DFT results

At the PET-OMat-S (machine-learned potential) level, ZnIn₂ (Fm-3m) shows a min. optical phonon freq. at Γ (imag. as negative) of 93.86 cm-1. At the PBEsol level, Nb2AlC MAX phase (P63/mmc) (at 2 GPa) shows a unit cell dimension a of 3.080 Å, a lattice constant c of 13.80 Å, a crystallographic density D_x of 6.587 g/cc, an average nearest-neighbor distance of 2.333 Å, a min. C–1NN distance of 2.164 Å and a longest C bond length in the first coordination shell of 2.164 Å. In experiments on Nb2AlC (MAX phase, P63/mmc) at ambient pressure, a = 3.1, c = 13.8 Å. In experiments on Nb2AlC (P63/mmc) at ambient pressure, the density is 6.5 g/cm³ (theoretical density from lattice parameters). According to PBEsol, Li₂RhGa (F-43m) (on the lattice of Li2AuGa) has a DOS near E_F (about ±0.2 eV) of 0.362 states/eV per atom and a mean magnitude of the group velocity on the Fermi surface of 7.187 10⁵ m/s. At the PBE level, zinc-blende InP shows an average electron effective mass of 0.04 m_e. Measurements on InP (F-43m) find an electron mass of 0.08 m_e (cubic). At the PBEsol level, CoNiSn2 (P4/mmm) shows a mean atomic volume of 15.2 Å3/atom. At the PBE level, ZnSe (Cmc2₁) shows a mean atomic volume of 23.6 Å3/atom. Measurements on ZnSe (F-43m) find a volume of 22.76 Å³/atom (diffraction). According to PBE+D3(BJ), NiAs-type AuSn (at 4 GPa) has a DOS near E_F (about ±0.2 eV) of 0.322 states/eV per atom and a mean magnitude of the group velocity on the Fermi surface of 11.52 10⁵ m/s. At the LDA level, antifluorite Na₂S (Fm-3m) (-1.5% biaxial strain in the (110) plane) shows a theoretical lowest direct bandgap of 2.473 eV. At the PBE+D3(BJ) level, SrZn₂Sb₂ (P-3m1) (remark: doubtful: it includes the strain energy of another functional's geometry) shows an E_form of -0.45 eV atom⁻¹. According to LDA, PtCuAl (P3m1) has a DOS near E_F (about ±0.2 eV) of 0.444 states/eV per atom, a mean magnitude of the group velocity on the Fermi surface of 7.091 10⁵ m/s, a polarization-averaged intraband plasma energy of 7.099 eV, a ħω_p,ab of 6.720 eV, a c-axis unscreened plasma energy of 7.802 eV and a direction-averaged ρλ of 8.025 10⁻¹⁶ Ω m². According to PBEsol, wurtzite AlP (P63mc) has a crystallographic density D_x of 2.355 g/cc, an average nearest-neighbor distance of 2.365 Å, a unit cell dimension a of 3.859 Å, a lattice constant c of 6.337 Å and a mean P-site bond distance (CN = 4) of 2.367 Å. As measured, AlP (cubic, F-43m) has a density of 2.4 g/cm³ (300 K). At the PBE+D3(BJ) level, GaAlSb2 (P-4m2) shows a theoretical band gap of 0.48 eV. At the LDA level, NaCl-type NaH shows a theoretical band gap of 3.56 eV. At the SevenNet-l3i5 (machine-learned potential) level, Cu₂CdSnTe₄ (I-42m) shows a mean atomic volume of 31.1 Å3/atom. At the PBE level, rock-salt LiBr (Fm-3m) (remark: without LO-TO splitting) shows an ω_max(Γ) of 142 cm-1. Experimentally, LiBr (Fm-3m) has a highest zone-centre phonon of 170 cm⁻¹ (film, far-infrared transmission). At the PBE level, Mo3NbN4 (P4/mmm) (remark: doubtful: it includes the strain energy of another functional's geometry) shows an E_form of -0.29 eV atom⁻¹.